Calculated properties

* Sc3SiN2 (P63/mmc): r2SCAN meta-GGA volume 13.8 A^3/atom
* Hf2MoO6 (P-1): r2SCAN+U phonon mean free path at 50% cumulative lattice thermal conductivity at 300 K (BTE, r2SCAN+U) 73.7 nm, Γ_4ph/Γ_total of heat-carrying phonons at 300 K (r2SCAN+U, BTE) 2.4 %
* monoclinic SbTe5 (P2/m): optB86b-vdW magnetic moment 0.00 Bohr magnetons per atom
* rhombohedral ordered SrSe0.75S0.25 (R-3m): AMSET without the carriers' screening of phonons (r2SCAN's bands fitted to HSE06's, with spin-orbit coupling) relative contribution of polar optical phonons to hole scattering in the pure crystal at 600 K 98 %, AMSET p-type PF_best/PF_worst at 600 K and the optimal doping for the best axis 4.5, (S²σ)_max for hole doping along the highest-PF axis (AMSET, T = 600 K) 3.2 μW/(cm K²), AMSET-predicted p-type electrical conductivity at a carrier density of 10¹⁹ cm⁻³ and T = 600 K 6 S/cm, AMSET carrier mobility at a p-type doping level of 10¹⁹ cm⁻³ and T = 600 K 4 cm2/V·s
* rhombohedral GaSiTe (R-3m): an optimally tuned hybrid with spin-orbit coupling computed energy gap 1.29 eV
* 1T-HfS2: r2SCAN+rVV10 computed energy gap 1.33 eV [experimental value: band gap 1.96 eV (1T octahedral layered)]
* rhombohedral KDyO2 (R-3m): r2SCAN meta-GGA ΔH_f -3.04 eV atom⁻¹
* orthorhombic AuSi(001) surface (Cmcm): GGA-PBEsol work function φ 5.16 eV
* wurtzite MgS: Boltzmann equation in r2SCAN wave-like tunneling fraction of the lattice thermal conductivity at 300 K from the Boltzmann transport equation with r2SCAN 0.18 %, κ_L,max/κ_L,min at 300 K (r2SCAN, BTE) 1.06, smallest principal value of the lattice thermal conductivity tensor at 300 K from the Boltzmann transport equation with r²SCAN 39.77 W/m-K, average phonon linewidth-to-frequency ratio at 300 K from the Boltzmann transport equation with r2SCAN 0.63 %, BTE-calculated mean phonon thermal conductivity κ_ph at 300 K using the r²SCAN functional 40.59 W/m-K, r2SCAN orientationally averaged lattice thermal conductivity κ_lat for 20 nm grains at 300 K 9.55 W/m-K
* M'-LuTaO4: r2SCAN meta-GGA volume 11.9 A^3/atom [experimental value: volume 11.92 Å³/atom (diffraction)]
* tetragonal Sc5ZrCo4 (P4/mmm): r2SCAN meta-GGA maximum local magnetic moment 1.42 Bohr magnetons, J_s 0.20 T, magnitude of the spin polarization at the Fermi level 63 %, min(E_non-FM) − E_FM 34 meV per magnetic atom
* trigonal Tl6Si2O7 (P-3): the Wannier-Mott model (on r2SCAN's masses and permittivity) (remark: by the Wannier-Mott model) computed excitonic binding energy entering the optical bandgap 0.25 eV
* tetragonal La2ZnO2 (I4/mmm): r2SCAN meta-GGA electrical resistivity at 300 K 65.2 micro-ohm cm
* orthorhombic NaBaLaWO6 (Pnnn): HSE06 hybrid DFT volume 15.0 A^3/atom
* La2W3O12 (C2/c): r2SCAN meta-GGA volume 15.2 A^3/atom
* Ra3Sr3Sb2N2 (P63/mmc): r2SCAN+rVV10 bulk modulus K 41 GPa
* scheelite ScVO4(112) surface: r2SCAN meta-GGA specific surface energy 0.91 J m-2
* tetragonal Zn2GeSiAs4 (I-4): r2SCAN, of the electrons alone, at long wavelengths optical anisotropy Δn 0.053, refractive index (RI) 3.479
* half-Heusler TiNiSn (F-43m): r2SCAN meta-GGA κ_L along the highest-κ direction at 300 K (r2SCAN, BTE) 17.69 W/m-K
* Ho2MgSn2 (P4/mbm): r2SCAN+rVV10, for the best-conducting or the mean polarisation (remark: above a zero of ε1 at 0.68 eV that is too damped to count) energy of the first plasmon for the polarisation of highest conductivity or averaged over polarisations 13.71 eV
* rhombohedral Ge3Te4 (R-3m): Boltzmann equation in r2SCAN+rVV10 wave-like tunneling fraction of the lattice thermal conductivity at 300 K from the Boltzmann transport equation with r2SCAN 8.77 %, average frequency-normalised phonon broadening at 300 K from r2SCAN including dispersion interactions 2.6 %
* NiGaGe (F-43m): r2SCAN meta-GGA ΔH_f -0.27 eV atom⁻¹
* monoclinic LaAsP4 (P2_1/m), temperature: 300: HSE06 hybrid DFT BTE-predicted c-direction phonon thermal conductivity κ_ph at 300 K in HSE06 5.29 W/m-K
* tetragonal LaIrGe3 (I4mm): r2SCAN meta-GGA mass density 9.12 g/cm^3, signed distance to the hull of all other phases (positive above) -57 meV per atom, E_coh 5.30 eV atom⁻¹, electronic DOS g(E_F) 0.28 per eV per atom